LDA predicts that LiTiIrSn (F4̄3m) has a lowest q = 0 optical phonon frequency ν_opt (minus sign if imaginary) of 180.8 cm-1.
GGA-PBEsol gives BaSrZrS₄ (P2₁/m) a calculated bandgap of 2.2 eV.
r2SCAN-L gives L12 trititanium aluminide a mean atomic volume of 16 Å3/atom. Measurements on Ti3Al (P63/mmc) find a volume of 16.72 Å³/atom (300 K, diffraction).
HSE predicts that IrCo7 (Fm-3m) has a lowest q = 0 optical phonon frequency ν_opt (minus sign if imaginary) of 102.9 cm-1.
HSE predicts that TaVWRu (P4mm) (uniaxial [110] strain of -4.5%, laterally clamped) (remark: without LO-TO splitting) has a top zone-centre optical mode of 335 cm-1.
GGA-PBEsol gives Ca₃SnF₂ (Cmcm) a formation energy per atom of -2.3 eV per atom.
GGA-PBEsol predicts that HgZn2Te3 (P3m1) has a lowest q = 0 optical phonon frequency ν_opt (minus sign if imaginary) of 23.35 cm-1.
GGA-PBEsol predicts that PbSi3Ge4 (R3m) (-2.25% biaxial strain in the (0001) plane, other dimensions held) (remark: without LO-TO splitting) has a top zone-centre optical mode of 397 cm-1.
HSEsol+SOC gives ordered W₀.₃₇₅Mo₀.₆₂₅ (P4mm) a calculated bandgap of 0.0 eV.
optB88-vdW predicts that HfSeTe (P3̄m1) has a mean atomic volume of 29 Å3/atom.
HSE gives GaAlB2P4 (Amm2) (-3% biaxial strain in the (001) plane) a calculated bandgap of 0.9 eV.
GGA-PBEsol predicts that CaZn₃SeTe₃ (R3m) (-0.8% (0001) biaxial strain) (remark: without LO-TO splitting) has a top zone-centre optical mode of 235 cm-1.
MACE-MPA-0 (machine-learned potential) predicts that ordered Cd₀.₅Zn₀.₅S (Cm) has a mean atomic volume of 23 Å3/atom.
RPA@r2SCAN predicts that Ti2GeO (R3m) has a formation energy per atom of -1.4 eV per atom.
PET-OMAD-S (machine-learned potential) gives WAlO₄ (C2/m) (remark: without LO-TO splitting) a top zone-centre optical mode of 861 cm-1.
AM05 gives KAgO₂ (C2/c) (+0.5% (001) biaxial strain) a mean atomic volume of 20 Å3/atom.